Computed values

Within SevenNet-0 (machine-learned potential), BaVF6 in R-3m, No. 166 is found to have a lowest optical phonon at the zone centre (negative if imaginary) of 16.22 cm⁻¹. Pt2CuSi in P4/mmm, No. 123 was studied in sX-LDA, where its calculated band gap equals 0.00 eV. Within r2SCAN, GaAl2P3 in I-4m2, No. 119 (+1% biaxial strain in the (001) plane) is found to have a volume of 20.6 Å³/atom. Within r2SCAN, ScZr2Al in P4/mmm, No. 123 (remark: doubtful) is found to have a mean Fermi velocity of 2.458 10⁵ m/s. Within r2SCAN+SOC, Mo4CuAl3 in P3m1, No. 156 (on the lattice of Ti4CuAl3) is found to have a density of states within about 0.2 eV of the Fermi level of 0.789 states/eV per atom. Within mBJ, Cd3Zn2Se2Te3 in Imm2, No. 44 is found to have a calculated smallest direct gap of 1.732 eV. gallium(II) sulfide (GaS) in R-3m, No. 166 (-1% uniaxial strain along [0001]) was studied in r2SCAN+D3(BJ), where its mean transverse strain equals 0.083 %. BaHfAs2O8 in C2/m, No. 12 was studied in r2SCAN, where its formation energy equals -2.47 eV/atom. Within HSE12, TiNbRu2 in P4/mmm, No. 123 (+2.4% shear strain between [100] and [001]) (remark: without LO-TO splitting) is found to have a highest zone-center phonon frequency of 275 cm-1. LiY2AuO2Te2 in P-4m2, No. 115 (+0.8% uniaxial strain along [100]) was studied in PBEsol, where its calculated smallest direct gap equals 1.262 eV. Ba4Se3SI4 in C2, No. 5 was studied in PET-OMat-S (machine-learned potential), where its bulk modulus equals 19 GPa. Within PBE0, Zn2ScNO2 in Cmc21, No. 36 (on the lattice of Zn2GaNO2) (remark: without LO-TO splitting) is found to have a highest zone-center phonon frequency of 677 cm-1. Within HSE06, LaOsGe3 in I4mm, No. 107 is found to have a density of states within about 0.2 eV of the Fermi level of 0.296 states/eV per atom. HfAuMg2 in F-43m, No. 216 was studied in LDA, where its volume equals 18.2 Å³/atom. Mg4IrPtSi2 in P-6m2, No. 187 was studied in rev-vdW-DF2, where its volume equals 16.8 Å³/atom. ZrV3C4 in Pm-3m was studied in HISS+SOC, where its calculated band gap equals 0.00 eV. Within HSE06, CaCu2Zn2 in I4/mmm, No. 139 is found to have a bulk modulus of 60 GPa. Within PBEsol+U, RuFeP4 in P2/m, No. 10 is found to have a volume of 13.3 Å³/atom. ZnGeAsSb in Cc, No. 9 was studied in r2SCAN, where its volume equals 25.4 Å³/atom. tungstenite (tungsten disulfide) in P63/mmc, No. 194 (+1.5% biaxial strain in the (0001) plane, other dimensions held) was studied in vdW-DF3-opt2, where its calculated band gap equals 0.92 eV. In the lab, unstrained WS2 (P63/mmc) shows a band gap of 1.38 eV. Within HSE06, Mo2Sn2PtS10 in P-3m1, No. 164 is found to have a calculated band gap of 0.00 eV. GaSb4P2As3 in Imm2, No. 44 was studied in SOGGA, where its volume equals 26.6 Å³/atom. Mg3Hf4Zr2 in P-1, No. 2 (at 1 GPa) was studied in PBEsol, where its density of states within about 0.2 eV of the Fermi level equals 0.596 states/eV per atom. Within HSE06, ScIrNiIn in F-43m, No. 216 is found to have a formation energy of -0.65 eV/atom. Within r2SCAN+D3(BJ), tetradymite-type Bi2Te2Se (-3% uniaxial strain along [1-100]) is found to have a calculated smallest direct gap of 0.598 eV. In experiments on unstrained Bi2Te2Se (R-3m), the band gap is 0.3 eV. Within SevenNet-l3i5 (machine-learned potential), Be5Pt in F-43m, No. 216 (+3.38% shear strain between [001] and [110]) is found to have an energy relative to the unstrained cell of 2.783 meV/atom and a shear stress of 2.961 GPa. Within r2SCANh, stannite Cu2HgSnS4 (-1.5% biaxial strain in the (001) plane) is found to have a calculated band gap of 0.64 eV. As measured, unstrained Cu2HgSnS4 (I-42m) has a band gap of 0.83 eV (powder, UV/Vis/NIR diffuse reflectance). Within PBEsol, Hf2Pd3Ag in P4mm, No. 99 (remark: without LO-TO splitting) is found to have a highest zone-center phonon frequency of 188 cm-1. AsSeCl in P21/m, No. 11 was studied in r2SCAN+D3(BJ), where its mean electron effective mass equals 0.57 m_e. Sc3GaAl2N6 in P-3m1, No. 164 was studied in r2SCAN, where its elastic constant C13 equals 95.18 GPa, its elastic constant C33 equals 510.6 GPa, its elastic constant C44 equals 125.8 GPa, its Poisson's ratio (Hill average) equals 0.243, its longitudinal speed of sound in a polycrystal equals 9.507 km/s and its transverse speed of sound in a polycrystal equals 5.541 km/s. Within PBEsol, SnHgS2 in P-3m1 is found to have a lowest optical phonon at the zone centre (negative if imaginary) of 14.09 cm⁻¹. Cu5ZnAl2 in Cmmm, No. 65 was studied in HSE06 (remark: doubtful: it includes the strain energy of another functional's geometry), where its formation energy equals -0.18 eV/atom.